At the r2SCAN+rVV10 level, antimony (Pm-3m) (NSP calculation) shows an average volume per atom of 29.0 Å3/atom. As measured, Sb (Pm-3m) has a volume of 31.55 Å³/atom (diffraction). According to r²SCAN, the Mg-Ni-Pb compound MgNiPb (Pnma) has an average volume per atom of 19.6 Å3/atom. According to r2SCAN+rVV10, Mn3Cl8 (P2) has an average volume per atom of 22.3 Å3/atom. According to GGA-PBE, CsTiCl3 (P-6m2) has an average volume per atom of 28.9 Å3/atom. According to r²SCAN, CaCl2F8 (P4/nbm) has an average volume per atom of 16.9 Å3/atom. According to r²SCAN, Pb2Bi2HgTe5 (lead bismuth mercury telluride) (P-3m1) has an average volume per atom of 36.2 Å3/atom. According to r²SCAN, Ag2HgO2 (silver mercury oxide) (C2/c) has an average volume per atom of 18.0 Å3/atom. In the lab, Ag2HgO2 (P43212) shows a volume of 16.05 Å³/atom (diffraction). According to r²SCAN, La2CdSnO6 (P21/c) has an average volume per atom of 14.2 Å3/atom. At the r²SCAN level, In2AgS3Br (Imm2) shows an average volume per atom of 24.1 Å3/atom. At the r²SCAN level, BeV2O6 (C2) shows an average volume per atom of 13.9 Å3/atom. At the r2SCAN+rVV10 level, Ag2Rb2SeS (Amm2) shows an average volume per atom of 29.8 Å3/atom. According to GGA-PBE, HgBr2Cl4 (P2/m) has an average volume per atom of 35.0 Å3/atom. At the r2SCAN+rVV10 level, PrTeBr (P4/nmm) shows an average volume per atom of 29.9 Å3/atom. At the r2SCAN+rVV10 level, NbCu3Se2S2 (P-42m) shows an average volume per atom of 21.1 Å3/atom. According to r2SCAN+rVV10, AlGeSe (R-3m) has an average volume per atom of 24.2 Å3/atom. According to GGA-PBEsol, the Ru-Ir-Pt-Be compound RuIr4PtBe4 (P4/mmm) has an average volume per atom of 11.4 Å3/atom.